Crystal, Space group, System, Functional, Remark, Highest optical phonon frequency at Γ [cm-1], measured
CdAs2 (cadmium diarsenide), #98, "-4.5% biaxial strain parallel to (110), zero out-of-plane strain", GGA-PBEsol, without LO-TO splitting, 272, -
Cu2CdHfS2Se2, Fmm2, -, GGA-PBEsol, without LO-TO splitting, 355, -
Ga3Al2AsSb4, R3m, -, r²SCAN, without LO-TO splitting, 332, -
K3TaS4, #217, -, DFT-LDA, without LO-TO splitting, 425, -
CdIn4P4S, #160, -, r²SCAN, without LO-TO splitting, 331, -
Ba2TiPdO6, #225, -, GGA-PBEsol, without LO-TO splitting, 721, -
AcHgO6I, #149, biaxially strained by +2% in the (10-10) plane, r²SCAN, without LO-TO splitting, 698, -
NbW3, P4/mmm, -, DFT-LDA, without LO-TO splitting, 264, -
Nb3W, #223, under +2.25% shear between [001] and [110], r²SCAN, without LO-TO splitting, 253, -
CaYC4, #65, +2% strain applied along the [001] axis, HSE, without LO-TO splitting, 1868, -
TiNbCN, #123, -, DFT-LDA, without LO-TO splitting, 622, -
BaAg4La, #216, -, PET-OMat-S (machine-learned potential), without LO-TO splitting, 131, -
CdZn2Te3, Cc, +1.5% biaxial strain in the (001) plane, r²SCAN, without LO-TO splitting, 171, -
Rb3CuI2, #71, -, GGA-PBEsol, without LO-TO splitting, 83, -
Y6P3TeS2, #12, under +2.25% shear between [100] and [010], GGA-PBEsol, without LO-TO splitting, 351, -
ZnO (zinc monoxide), #186, biaxially strained by +1% in the (11-20) plane, GGA-PBEsol, without LO-TO splitting, 537, -
In3GaP2Sb2, Cm, at 3 GPa, r²SCAN, without LO-TO splitting, 340, -
BaMgAuAg, #160, -, GGA-PBEsol, without LO-TO splitting, 250, -
Cd2Hg2SeTe3, R3m, -, Stillinger-Weber (force field), without LO-TO splitting, 236, -
Pd2AgZn, #225, 8 GPa, HISS, without LO-TO splitting, 217, -
Cs2K2BeAs2, #166, -, GGA-PBEsol, without LO-TO splitting, 775, -
Li2PtO3, C2/m, at 5 GPa, r2SCAN+D3(BJ), without LO-TO splitting, 632, -
HfTaTi2N4, #139, -, PET-OMAD-S (machine-learned potential), without LO-TO splitting, 639, -
NaInBr4, #82, -, PET-OMat-S+D3(BJ) (machine-learned potential), without LO-TO splitting, 225, -
Nb5Ru, #123, -, PET-OMat-S (machine-learned potential), without LO-TO splitting, 237, -
ZrCoZn, #74, -, r²SCAN, without LO-TO splitting, 318, -
wurtzite indium mononitride, -, "[11-20] axis strained by -2.4%, remaining dimensions unchanged", GFN1-xTB (tight binding), without LO-TO splitting, 443, "InN (F-43m): highest zone-centre phonon 457 cm⁻¹ (film, Raman scattering)"
TlBiTe2 (thallium bismuth ditelluride), #160, -, r²SCAN, without LO-TO splitting, 118, -
Au5In, #12, -, HSE, without LO-TO splitting, 145, -
Ti3Si, Pm-3n, -, r²SCAN, without LO-TO splitting, 338, -
ZnTe, P6422, "+2.4% biaxial strain in the (11-20) plane, other dimensions held", BEEF-vdW, without LO-TO splitting, 167, unstrained ZnTe (F-43m): highest zone-centre phonon 176.8 cm⁻¹ (inelastic neutron scattering at room temperature)
BaTiAs2O8, #147, -, GGA-PBEsol, without LO-TO splitting, 915, -